When unstrained Y2O3 (Ia-3) is measured, the volume is 14.87 Å³/atom (diffraction). When A-type Y2O3 [P-3m1] (+2.4% biaxial strain in the (0001) plane) is calculated with r2SCAN, the volume is 14 A^3/atom.

When Hf$_{5}$Pd$_{3}$ [P4/mmm] is calculated with PBEsol, the volume is 19 A^3/atom.

When NbWMo$_{2}$Si$_{8}$ [P4/mmm] is calculated with HSE06, the second-order elastic constant C$_{33}$ is 523.3 GPa, the second-order elastic constant C$_{44}$ is 219.1 GPa, the Poisson's ratio (Hill) is 0.166, the longitudinal sound velocity v$_{l}$ (polycrystalline) is 8.179 km s⁻¹, the aggregate shear-wave velocity V$_{S}$ is 5.175 km s⁻¹ and the θ$_{D}$ from the mean sound velocity is 710.7 K.

When YRuSi [P4/nmm] is calculated with HSE06, the volume is 19 A^3/atom.

When ZnTa$_{3}$B$_{8}$ [P6/mmm] is calculated with PBEsol (remark: without LO-TO splitting), the top zone-centre optical mode is 854 cm-1.

When SrAgO$_{2}$ [P4/mmm] (-0.8% strain applied along the [001] axis) is calculated with r2SCAN, the mean transverse strain ε$_{trans}$ is 0.060 %.

When Nb2B3 [Imm2] (on the lattice of W2B3) is calculated with AM05, the near-Fermi-level density of states (DOS, window half-width ≈ 0.2 eV) is 0.415 states/eV per atom.

Experimentally, BaTi2O5 (C2) has a volume of 12.70 Å³/atom (293 K, diffraction). We ran WC on BaTi$_{2}$O$_{5}$ [Pmmn] and found that its volume is 15 A^3/atom.

We ran HSE06+BSE on Ra2ZrSnO6 [Fm-3m] (-1% biaxial strain in the (001) plane) and found that its BSE refractive index at 589 nm is 2.186.

We ran HSE06 on TiFeNiAl [F$\bar{4}$3m] (+1.5% (001) biaxial strain) (remark: doubtful) and found that its near-Fermi-level density of states (DOS, window half-width ≈ 0.2 eV) is 0.220 states/eV per atom, its near-E$_{F}$ spin polarization is 78.93 % and its maximum local spin moment is 1.716 μB.

We ran r2SCAN+rVV10 on BaGe2I6 [R-3m] and found that its calculated bandgap energy is 2.0 eV.

When unstrained Mg3BN3 (P63/mmc) is measured, the volume is 12.46 Å³/atom (diffraction). We ran PBEsol on Mg$_{3}$BN$_{3}$ [P4/mmm] (-3% (001) biaxial strain) and found that its volume is 10 A^3/atom.

When BiInO$_{3}$ [R3c] is calculated with r2SCAN50, the calculated bandgap energy is 7.6 eV.

When LaAuS$_{2}$O [P2$_{1}$] is calculated with r2SCAN+D3(BJ) (remark: doubtful: it includes the strain energy of another functional's geometry), the mixing energy relative to LaAuO$_{3}$ and LaAuS$_{3}$ in the P21/m structure is 62.30 meV per atom.

We ran r2SCAN on Mo$_{2}$Co [I4/mcm] and found that its c-axis resistivity–mean free path product is 7.828 10⁻¹⁶ Ω m².

When SrPb$_{5}$Te$_{6}$ [C2/m] (+3% (010) biaxial strain) is calculated with PBEsol (remark: without LO-TO splitting), the top zone-centre optical mode is 121 cm-1.

When GaBNSb [P3m1] (+3.6% (0001) biaxial strain) is calculated with HISS, the near-Fermi-level density of states (DOS, window half-width ≈ 0.2 eV) is 0.086 states/eV per atom.

When Y2Pt3Zn [R-3m] is calculated with PBEsol (remark: without LO-TO splitting), the top zone-centre optical mode is 256 cm-1.

We ran r2SCAN on Ba$_{2}$Ag$_{5}$BiS$_{6}$ [C2/m] and found that its unit-cell edge length a is 13.86 Å, its b lattice parameter is 4.234 Å, its lattice parameter c is 11.36 Å, its density is 6.082 g/cm³, its nearest-neighbor distance averaged over all atoms is 2.660 Å and its conventional unit-cell parameter β is 95.25 deg.

We ran HSE06 on Ta4CN [P-3m1] and found that its lowest optical phonon frequency at Γ (imaginary shown as negative) is 72.04 cm-1.

We ran PET-OMat-S (machine-learned potential) on InGa$_{2}$Al$_{2}$P$_{5}$ [I$\bar{4}$m2] and found that its second-order elastic constant C$_{44}$ is 56.25 GPa, its Poisson's ratio (Hill) is 0.255, its Vickers hardness predicted by an empirical model is 6.618 GPa, its longitudinal sound velocity v$_{l}$ (polycrystalline) is 6.158 km s⁻¹, its aggregate shear-wave velocity V$_{S}$ is 3.533 km s⁻¹ and its θ$_{D}$ from the mean sound velocity is 417.6 K.

When InAl$_{5}$PAs$_{5}$ [Pmm2] (at 4 GPa) is calculated with r2SCAN, the unit-cell edge length a is 3.971 Å, the b lattice parameter is 3.980 Å, the lattice parameter c is 16.86 Å, the density is 4.084 g/cm³, the nearest-neighbor distance averaged over all atoms is 2.416 Å and the min. P–1NN distance is 2.354 Å.

In the lab, unstrained SiC (2H, P63mc) shows a band gap of 3.3 eV. We ran SCAN on 2H-SiC [P63mc] (-0.5% uniaxial strain along [11-20]) and found that its calculated bandgap energy is 2.6 eV.

When NaAgHgGeSSe$_{3}$ [P1] (-2% (010) biaxial strain) is calculated with r2SCAN, the strain energy per atom is 1.842 meV per atom and the average in-plane normal stress (+ tensile, − compressive) is -0.520 GPa.

We ran PET-OMAD-S (machine-learned potential) on BaAuZn$_{2}$ [R$\bar{3}$m] and found that its lowest optical phonon frequency at Γ (imaginary shown as negative) is 27.49 cm-1.

When MgYLa2O [P4/mmm] is calculated with MACE-MPA-0 (machine-learned potential), the B$_{0}$ is 54 GPa.

Experiment gives GaAl2N3 (alloy, P63mc) a band gap of 4.87 eV (film, optical transmittance and reflectance). When GaAl$_{2}$N$_{3}$ [Immm] (-1.5% (010) biaxial strain) is calculated with LDA, the calculated bandgap energy is 2.6 eV.

We ran LDA on NiSi [P4/nmm] and found that its lowest optical phonon frequency at Γ (imaginary shown as negative) is 189.9 cm-1.

Measurements on unstrained Cu (Fm-3m) find a volume of 11.81 Å³/atom (diffraction). When fcc Cu (+1.5% (110) biaxial strain) is calculated with r2SCAN+D3(BJ), the volume is 11 A^3/atom.

When TiTa$_{2}$Ge$_{2}$Si$_{4}$ [C222] is calculated with PBEsol, the ΔH$_{f}$ is -0.5 eV atom⁻¹.

When Cd$_{2}$MgZnS$_{2}$Se$_{2}$ [Pm] is calculated with r2SCAN+D3(BJ), the volume is 24 A^3/atom.

We ran PBEsol on La$_{2}$Ge$_{2}$Te [R$\bar{3}$m] (remark: without LO-TO splitting) and found that its top zone-centre optical mode is 179 cm-1.